Computed values

* NbZrO4 in P-4m2, No. 115, -2.4% (001) biaxial strain: r²SCAN DOS near E_F (about ±0.2 eV) 0.656 states/eV per atom
* SiCl3 in C2/m, No. 12: LDA (remark: without LO-TO splitting) top zone-centre optical mode 619 cm-1
* Li3Te4NbO12 in P1, No. 1: GGA-PBE directionally averaged hole effective mass (harmonic mean) 2.381 m0
* carobbiite (potassium fluoride): PBE0 calculated smallest valence-to-conduction band gap at the same k-point 8.753 eV [experiment: band gap = 10.8 eV]
* RuNiAl2 in P4/mmm, No. 123: RPBE DOS near E_F (about ±0.2 eV) 0.360 states/eV per atom, ⟨v_F⟩ 5.186 10⁵ m/s, Voigt–Reuss–Hill shear modulus 97.09 GPa, isotropic Young's modulus in the Voigt–Reuss–Hill (VRH) scheme 244.2 GPa, c11 268.9 GPa, c12 122.6 GPa
* Zn5S3Se2 in R3m: LDA effective mass of electrons 0.14 m0
* HfTaB2 in P4/mmm, No. 123: GGA-PBEsol lowest ω_opt(Γ) (< 0 if imaginary) 139.5 cm-1
* CuIn3 in I4/mmm: GGA-PBEsol cell volume per atom 20.8 Å^3/atom
* InN in F-43m: GGA-PBEsol a-axis lattice constant 4.989 Å, theoretical density 6.891 g/cm³, mean distance to the closest neighbouring atom 2.160 Å, distance from indium to the closest atom in its first coordination shell 2.160 Å, longest In–X distance (X = first-shell neighbor) 2.160 Å [experiment: a = 5 Å (zincblende, 298 K), density = 6.97 g/cm³ (cubic, X-ray)]
* cobalt in Fm-3m, No. 225: GGA-PBEsol cell volume per atom 10.5 Å^3/atom [experiment: volume = 11.17 Å³/atom (diffraction)]
* Sn2Ge5Se7 in C2/m: SevenNet-l3i5 (machine-learned potential) (remark: without LO-TO splitting) top zone-centre optical mode 172 cm-1
* Mg2CdZnSe4 in C2/m: revPBE (remark: doubtful: it includes the strain energy of another functional's geometry) formation energy -0.75 eV/atom